First-principles data

| Formula | Symmetry | System | Method | Result | measured |
|---|---|---|---|---|---|
| CoMnNiPt | Pmmm, no. 47 | - | PET-OMat-S (machine-learned potential) | lowest optical phonon at the zone centre (negative if imaginary) 143.4 cm⁻¹ | - |
| ZrGeO4 | P4/nbm | - | SCAN | mean electron effective mass 1.05 m_e | - |
| AlAsIn2Sb2 | P3m1, no. 156 | +1% (0001) biaxial strain | WC | calculated band gap 0.00 eV | - |
| MnS | I-4m2 | - | DFT (PBE) | volume 20.6 Å³/atom | MnS (F-43m): volume = 21.95 Å³/atom (diffraction) |
| Cl2NbS2 | - | two-dimensional (2D) nanosheet | r2SCAN meta-GGA | ionization energy 5.91 eV | - |
| H4MgO4Zn | P2/m, no. 10 | +2.4% (100) biaxial strain | MACE-MPA-0+D3(BJ) (machine-learned potential) | energy relative to the unstrained cell 5.443 meV/atom; mean in-plane stress, positive in tension 4.320 GPa | - |
| Hf2O8TiZr | Pm, no. 6 | under uniaxial strain of +1.6% in the [010] direction | PET-MAD-S 1.6 (machine-learned potential) | volume 11.4 Å³/atom | - |
| BiFeO6Sc2 | R3, no. 146 | +4.5% (11-20) biaxial strain | DFT (PBEsol) | largest spin moment on one atom 3.918 μB; energy relative to the unstrained cell 28.16 meV/atom; mean in-plane stress, positive in tension 7.891 GPa | - |
| rutile O2Sn | P42/mnm, no. 136 | - | DFT (PBE) | volume 12.9 Å³/atom | volume = 11.91 Å³/atom (diffraction) |
| MgO6ReSr2 | Fm-3m, no. 225 | shear strain of +1.2% between the [001] and [110] directions | MACE-MPA-0 (machine-learned potential) | energy relative to the unstrained cell 0.396 meV/atom; shear stress 0.827 GPa | - |
| NiAg3 | Pm-3m | - | DFT (PBEsol) | volume 15.1 Å³/atom | - |
| P2PbSi | P3m1, no. 156 | -1.5% (0001) biaxial strain | PBE+D3(BJ) | density of states within about 0.2 eV of the Fermi level 0.097 states/eV per atom; energy relative to the unstrained cell 4.964 meV/atom; mean in-plane stress, positive in tension -2.029 GPa | - |
| Ag7Li | Fm-3m, no. 225 | in the unit cell of LiPt7 | LAK | density of states within about 0.2 eV of the Fermi level 0.245 states/eV per atom | - |
| TiSiC2 | P3m1 | - | PET-MAD-S 1.6 (machine-learned potential) | elastic constant C44 60.88 GPa; Poisson's ratio (Hill average) 0.285; longitudinal speed of sound in a polycrystal 9.242 km/s; transverse speed of sound in a polycrystal 5.067 km/s; elastic Debye temperature 740.8 K | - |
| CdCl2-type Cl2Ni | - | +2% (0001) biaxial strain | DFT-LDA | calculated band gap 0.64 eV | unstrained Cl2Ni (R-3m): band gap = 4.7 eV |
| Co3Cu3HgNi | P-6m2, no. 187 | - | DFT (PBE) | net magnetic moment 0.61 μB/atom | - |
| Cl6LuY | - | two-dimensional (2D) nanosheet, in-plane ε_xx = ε_yy = +3% | DFT (PBEsol) | lowest optical phonon at the zone centre (negative if imaginary) 49.65 cm⁻¹ | - |
| CaO6SnSrTi | Pmmm, no. 47 | - | rigid-ion Morse (force field) | lowest optical phonon at the zone centre (negative if imaginary) -128.7 cm⁻¹ | - |
| Al2O4Zn spinel | - | +2.4% (001) biaxial strain | r2SCAN meta-GGA | density 4.519 g/cm³; mean distance to the nearest neighbour 1.905 Å; shortest distance from Zn to its first shell of neighbours 1.968 Å; longest distance from Zn to its first shell of neighbours 1.968 Å; strain normal to the (001) plane -2.579 % | unstrained Al2O4Zn (gahnite, Fd-3m): density = 4.55 g/cm³ (specific gravity of mineral) |
| chalcopyrite CuInSe2 | - | - | PET-OMAD-S (machine-learned potential) | volume 24.1 Å³/atom | volume = 24.26 Å³/atom (diffraction) |
| MoAsI | Pnma | -1% biaxial strain in the (001) plane | PBE+D3(BJ) | lattice constant a 6.258 Å; lattice constant b 3.380 Å; lattice constant c 12.39 Å; density 7.549 g/cm³; mean distance to the nearest neighbour 2.618 Å; shortest distance from As to its first shell of neighbours 2.573 Å | - |
| CuGaAsCl | I212121 | -2.4% biaxial strain in the (100) plane, other dimensions held | WC | calculated smallest direct gap 0.333 eV | - |
| Ba3HfTi2O9 | Amm2 | - | DFT (PBEsol) | mean electron effective mass 0.81 m_e | - |
| MoO9W2 | Cmmm, no. 65 | -1% (001) biaxial strain | DFT (PBEsol) | longest distance from O to its first shell of neighbours 1.904 Å; strain normal to the (001) plane 0.118 % | - |